tetragonal ThRu2Ge2 (I4/mmm), As_Ge center, 1/10 substitution by SevenNet-0 (machine-learned potential) → energy of substitution -0.26 eV
tetragonal ZrTiNbN3 (I4mm), Mn_Ti center, 1/5 substitution by DFT (PBEsol) (remark: doubtful) → energy of substitution 3.77 eV
tetragonal CsOs2O6 (I4_1/amd), neutral V_Cs center, 36-site supercell by DFT (PBE) (remark: doubtful: the average over energy may be far from the value at the Fermi level itself, and can even change the other way) → density of states N(E) averaged over approximately EF ± 0.4 eV 0.612 states/eV per atom
3R-tantalum disulfide, isolated sheet, number of layers: 4 by PBE+D3(BJ) → cleavage energy 0.57 J m-2
hexagonal Ca6MnN5 (P6_3/mcm), neutral Ca_i center, relative to the pure elements, supercell of 24 atoms by DFT (PBEsol) → defect formation energy 2.46 eV
Cs2MnH3F3 (Fmm2) by HSE06 hybrid DFT (remark: doubtful: it includes the strain energy of another functional's geometry) → alloy formation enthalpy from the Fm-3m parent compounds Cs2MnF6 and Cs2MnH6 -31.98 meV atom⁻¹
orthorhombic ordered W0.5Mo0.5 (Cmmm) by r2SCAN meta-GGA (remark: doubtful: it includes the strain energy of another functional's geometry) → ΔEf 0.01 eV per atom
(110) tetragonal YSc2N3 surface (I4/mmm), thickness t = 4.6 Å by AM05 → calculated lowest direct bandgap 0.259 eV
(001) monoclinic NaSb surface (P2_1/c), thickness t = 11.0 Å by DFT (PBEsol) → IP 3.49 eV
monoclinic magnesium metagermanate (Cm), Ga_Ge center (6-fold site), 25% Ga substitution by PBE+D3(BJ) (remark: doubtful) → max. atomic spin moment ms 0.266 μB
triclinic ordered Hf0.75Zr0.25O2 (P1) by AM05 → hole eff. mass (directional harmonic avg.) 1.786 m₀
(110) B2 NiMn surface (Pm-3m), thickness t = 6.1 Å by DFT (PBE) → vacuum work function 4.39 eV
(10-10) hexagonal TaV2Nb3N6 surface (P-62m), thickness t = 4.3 Å by DFT (PBE) → vacuum work function 3.78 eV
Fe4Co3Pd (Im-3m) by optB86b-vdW (remark: doubtful) → density of states N(E) averaged over approximately EF ± 0.4 eV 0.995 states/eV per atom, spin polarisation near the Fermi level -67.24 %
BiSbOS2, isolated sheet by r2SCAN meta-GGA → ΔEf -0.66 eV per atom
CaF2-type platinum dialuminide by DFT (PBEsol) → mean atomic volume 17.1 Å3/atom; vs experiment: volume = 17.20 Å³/atom (diffraction)